Simulation summary

crystal; symmetry; system; method; remark; result; measured
Ca2 O10 Si1 Sn1 Ti2; C2; -; TM; -; calculated band gap 2.90 eV; -
Li2 O2 Pd1; Immm; -; PET-OMat-S (machine-learned potential); -; volume 10.6 Å³/atom; volume = 10.41 Å³/atom (diffraction)
S3 Se2 Te1 Zn6; P3m1; -; hybrid DFT (HSE06); -; calculated band gap 1.24 eV; -
Al1 As1 Ga2 P2; I-4m2; -; GFN1-xTB (tight binding); -; volume 22.4 Å³/atom; -
Co1 Ir1 Nb1; P6₃/mmc; 12 GPa; optB86b-vdW; -; calculated band gap 0.00 eV; -
yuanjiangite (AuSn); -; uniaxially strained by +1% along [1-100]; DFT (r2SCAN); -; "lattice constant c 5.577 Å; density 11.39 g/cm³; mean distance to the nearest neighbour 2.834 Å; longest distance from Au to its first shell of neighbours 2.885 Å; mean transverse strain -0.373 %"; "unstrained AuSn (NiAs type, P63/mmc): a = 4.32, c = 5.53 Å; unstrained AuSn (δ, NiAs type, P63/mmc): density = 11.74 g/cm³"
Cl2 Cu1 Li4 N1; Immm; -; r2SCAN+rVV10; -; formation energy -1.21 eV/atom; -
Au1 Ga1 Se2; P4₂/m; +1% (110) biaxial strain; PET-OMat-S (machine-learned potential); -; volume 34.9 Å³/atom; -
Nb11Os; Immm; at 3 GPa; DFT (r2SCAN); -; lowest optical phonon at the zone centre (negative if imaginary) 115.5 cm⁻¹; -
Cd2 Cu1 Ga1 Se4; I-4; -2.4% (110) biaxial strain; DFT (r2SCAN); -; lowest optical phonon at the zone centre (negative if imaginary) 44.90 cm⁻¹; -
Al5 Ir1 Rh4; P4/mmm; -; DFT (r2SCAN); -; calculated band gap 0.00 eV; -
Al5 As1 Bi2 P2; I-4m2; same cell size and shape as Al₅P₂AsSb₂; evGW0@r2SCAN; -; calculated band gap 1.05 eV; -
In4AlP4As; Imm2; -1.5% biaxial strain in the (010) plane; PET-OMAD-S (machine-learned potential); -; lowest optical phonon at the zone centre (negative if imaginary) 48.18 cm⁻¹; -
Cu1 Ni2 W1; P4/mmm; -; MACE-MPA-0 (machine-learned potential); -; "elastic constant C44 123.2 GPa; Poisson's ratio (Hill average) 0.327; longitudinal speed of sound in a polycrystal 4.861 km/s; transverse speed of sound in a polycrystal 2.466 km/s; elastic Debye temperature 353.9 K"; -
Al1 In2 Sb3; Cm; -; r2SCAN+SOC; doubtful: it includes the strain energy of another functional's geometry; formation energy -0.24 eV/atom; -
Ge1 Mo1 O8 Y2; I-4; -; DFT (PBEsol); doubtful: the cell is unstable against strain in DFT; "elastic constant C11 256.0 GPa; elastic constant C12 138.4 GPa; elastic constant C13 91.27 GPa; elastic constant C33 227.6 GPa; elastic constant C44 21.89 GPa"; -
Li1 N1 Se1 Sr2; P4/mmm; -; PBEsol+D3; -; bulk modulus 59 GPa; -
Bi1 La1 Rb2 S4; P2/m; 4 GPa; DFT (r2SCAN); without LO-TO splitting; highest zone-center phonon 277 cm-1; -
O3 Sn1 Sr1; C2/m; -; LAK; -; calculated band gap 3.16 eV; O3 Sn1 Sr1 (Pnma): band gap = 4.0 eV (approximate value)
tetragonal SrC₂; I4/mmm; (110) plane strained biaxially by +2.4%, remaining dimensions unchanged; HSE06+BSE; -; "binding energy of the lowest direct exciton 0.769 eV; refractive index at 589 nm with excitons 1.976"; -
NiAs-type ScTe; -; uniaxial strain ∥ [1-100]: +2%, transverse dimensions constant; DFT (PBEsol); -; lowest optical phonon at the zone centre (negative if imaginary) 116.7 cm⁻¹; -
Pd3 S5 Te1; Cm; -; vdW-DF-cx; -; formation energy -0.33 eV/atom; -
Li1 Mg1 Na1 S2; P3m1; -; DFT (r2SCAN); -; volume 19.3 Å³/atom; -
Sn1 Zn1 Zr2; I4/mmm; same cell size and shape as MgZr₂Sn; hybrid DFT (HSE06); -; calculated band gap 0.00 eV; -
Co1 Mn2 Sn3; Cmmm; -; HSEsol; -; calculated band gap 0.00 eV; -
Ge1 Si7 Sn2; Cm; -; DFT-LDA; doubtful: it includes the strain energy of another functional's geometry; energy of mixing from SnSi4 and SnGe4 in the C2/m structure 8.064 meV/atom; -
Ge1 N1 Ti2; R-3m; -; DFT (PBEsol); -; "density of states within about 0.2 eV of the Fermi level 0.620 states/eV per atom; mean Fermi velocity 4.109 10⁵ m/s; shear modulus (Hill average) 54.20 GPa; Young's modulus (Hill average) 147.2 GPa; elastic constant C11 251.6 GPa; elastic constant C12 138.8 GPa"; -
As1 Au3 Se4; P-43m; -; hybrid DFT (HSE06); -; calculated band gap 0.00 eV; -
1T-PtS₂; -; applied [1-100]–[0001] shear of +1.5%; GFN1-xTB (tight binding); -; "energy relative to the unstrained cell -59.20 meV/atom; shear stress 1.731 GPa"; -
Ag1 In1 Ni2; P4/mmm; -; LDA+SOC; -; density of states within about 0.2 eV of the Fermi level 0.321 states/eV per atom; -
Ag1 In1 Mn1 Te3; P1; -3% (100) biaxial strain; DFT (PBEsol); -; magnetic moment 0.00 μB/atom; -
CdHg3TeSSe2; Amm2; -; DFT (PBEsol); -; calculated band gap 0.00 eV; -